crystal, symmetry, case, theory, remark, result, measured
GeSi3, P-6m2, "silicon-site indium (next to 1 Ge and 3 Si), 1 in 24", DFT (LDA), doubtful: it includes the strain energy of another functional's geometry, substitution energy 1.1 eV, -
3R-MoSe2, R3m, -, PBE0@PBE, -, theoretical energy band gap 1.8 eV, "MoSe2 (3-layer polytype, R3m): optical gap = 1.51 eV (nanostructure, 2 layers, photoluminescence)"
Hf3Zr2N5, R-3m, -, DFT (PBEsol), -, E_form -1.9 eV per atom, -
Y2FeCo3B4, C222, -, DFT (PBEsol), -, volume per atom 12 Å^3/atom, -
bcc elemental iron, -, "(1 1 1) surface, 4.9 Å film", DFT (PBEsol), -, net spin moment 2.7 μ_B/atom, -
MnCo4Ni3, P-4m2, -, SevenNet-l3i5 (machine-learned potential), -, E_form 0.0 eV per atom, -
CoNiAl2, P21, "(1 0 0) surface, 4.6 Å film", DFT (r2SCAN), doubtful: it includes the strain energy of another functional's geometry, surface energy σ 2.1 J m-2, -
NbW2MoSi8, Cmmm, -, PET-OMat-S (machine-learned potential), -, volume per atom 14 Å^3/atom, -
SnSi3Ge4, R3m, "neutral germanium vacancy (site 4 of 4), 32-atom cell, from the pure elements", PET-OMat-S (machine-learned potential), -, ΔE_f 0.9 eV, -
C54 TiSi2, Fddd, "(001) surface, 6.4 Å film", DFT (PBEsol), -, electron work function 3.8 eV, TiSi2 (Fddd): work function = 4 eV (approximate mid-value of reported values)
Pd6Te5Se, R32, -, DFT (r2SCAN), -, density of states within about 0.4 eV of the Fermi energy 0.500 states/eV per atom, -
MgZnSSe, P3m1, "selenium-site chlorine, 1 in 9", DFT (PBEsol), -, theoretical largest gap near E_F 1.848 eV; theoretical HOMO-LUMO gap 0.000 eV, -
Li3Al2, R-3m, under +1% of biaxial strain in the (0001) plane ({111} on the underlying cubic axes), DFT (PBEsol), -, density of states within about 0.4 eV of the Fermi energy 0.193 states/eV per atom, -
BC2N, Pmm2, -, DFT (LDA), -, theoretical largest gap near E_F 1.646 eV; theoretical HOMO-LUMO gap 1.646 eV, "BC2N (phase not stated): band gap = 2.1 eV (indirect, high-resolution EELS)"
In4PAs2Sb, Cmmm, "neutral interstitial phosphorus, 32-atom cell, from the pure elements", DFT (PBEsol), -, ΔE_f 0.7 eV, -
zirconium(IV) molybdate, P-3m1, -, DFT (LDA), -, theoretical energy band gap 3.0 eV, -
GeTiO3, R-3, "2D slab, 2 layers", DFT (LDA), -, EA 4.2 eV, -
TiSnS2Te2, P3m1, "Bi substituting for Sn, 1 in 4", r²SCAN+D3(BJ), -, density of states within about 0.4 eV of the Fermi energy 0.352 states/eV per atom, -
In3GaP4, Cm, "neutral Ga-on-P antisite (site 3 of 4), 32-atom cell", DFT (PBE), -, theoretical HOMO-LUMO gap 0.000 eV, -
Al2TeSe, -, sheet, HSEsol, -, theoretical energy band gap 2.3 eV, -
InGaSSe, R3m, -, r²SCAN+D4, -, CBM effective mass 0.14 mₑ, -
HfS2, -, sheet, HSE06@PBE, -, EA 4.7 eV, -
hafnium germanate, Cmmm, "(1 0 0) surface, 13.1 Å film", DFT (PBE), -, ionization potential (IP) 7.9 eV, -
Al6P2As3Sb, Cm, "(0 1 0) surface, 12.1 Å film", HSE06@PBE, -, theoretical lowest direct bandgap 2.166 eV, -
Ta2AsP, Imm2, "(010) surface, 3.4 Å film", DFT (LDA), -, EA 5.0 eV, -
TaNbAs2O10, P4mm, -, DFT (PBE), -, ε_s 15, -
cubic barium metastannate, -, "barium-site gold, 25% Au", DFT (PBE), -, M_tot per cell 1 Bohr magnetons; maximum local spin moment 0.448 Bohr magnetons, -
Ti2SiGe3, C2, "(1 0 0) surface, 4.3 Å film", DFT (PBE), -, surface energy σ 1.2 J m-2, -
laitakarite (Bi4Se3), R-3m, -, PBE+D3(BJ), -, a-axis length 4.282 Å; c 39.41 Å, "a = 4.27, c = 39.97 Å (laitakarite type)"
Ga2SeS, P3m1, "2D slab, 3 layers", PBE+D3, doubtful, ionization potential (IP) 5.7 eV, -
Y3Si2I, P-3m1, "(11-20) surface, 4.1 Å film", DFT (PBEsol), -, theoretical lowest direct bandgap 0.477 eV, -
Al2NP, R-3m, "(11-20) surface, 4.7 Å film", DFT (LDA), doubtful: it includes the strain energy of another functional's geometry, surface energy σ 1.3 J m-2, -